Compound  Space group  System  Functional  Remark  Result  experiment
Ta2O5 (ditantalum pentoxide)  Pmmn  (010) surface plane, film 6.5 angstroms in thickness  PBEsol  -  E_vac − E_CBM 3.78 eV  Ta2O5 (phase not stated): electron affinity = 3.2 eV
B1 thorium monoantimonide  -  (001) surface plane, film 12.6 angstroms in thickness  r2SCAN  -  E_vac − E_F 3.45 eV  -
In2Al2YN5  R3m  neutral Al on the In site (site 2 of 2), 40-atom supercell, referenced to the pure elements  LDA  -  E_f -2.36 eV  -
GaInPSb  R3m  (11-20) surface, 4.2 Å film  PBE  -  E_vac − E_VBM 5.05 eV  -
Ir3V  Pm-3m  -  PET-MAD-S 1.6 (machine-learned potential)  -  atomic volume 13.9 Å³/atom  volume = 13.85 Å³/atom (diffraction)
ordered InP0.5As0.5  R-3m  -  r2SCAN  -  enthalpy of formation -0.12 eV atom⁻¹  -
ReWO6  Pmma  -  r2SCAN  -  electronic density of states near the Fermi level (within about 0.4 eV) 0.140 states/eV per atom  -
GaInAl4Se6  -  two-dimensional structure  PBE0@PBE  doubtful  E_vac − E_CBM 3.21 eV  -
hexagonal diamond Si  P63/mmc  neutral Si vacancy, 48-atom cell, from the pure elements  PET-OMat-S (machine-learned potential)  -  E_f 3.60 eV  Si (Fd-3m): vacancy formation energy = 4 eV (single crystal, approximate value, deduced from VH4 complex concentration, quenching of hydrogen-doped samples)
ordered In0.5Ga0.5P0.5As0.5  I2_12_12_1  Si-for-As substitution, 1 of 8 replaced  r2SCAN  -  computed maximum gap around the Fermi energy 0.893 eV; computed highest occupied to lowest unoccupied eigenvalue gap 0.000 eV  -
ThO2 (thorium(IV) oxide)  I4/mmm  N-for-O substitution, biaxial ε_∥ = -2% on (001), doping level 1/16  PBEsol  -  substitutional energy 5.77 eV  -
Co4FeMn3B4  Amm2  -  PBE  -  electronic density of states near the Fermi level (within about 0.4 eV) 0.834 states/eV per atom; degree of spin polarisation around E_F -7.45 %; maximum site-projected spin moment 1.569 μB  -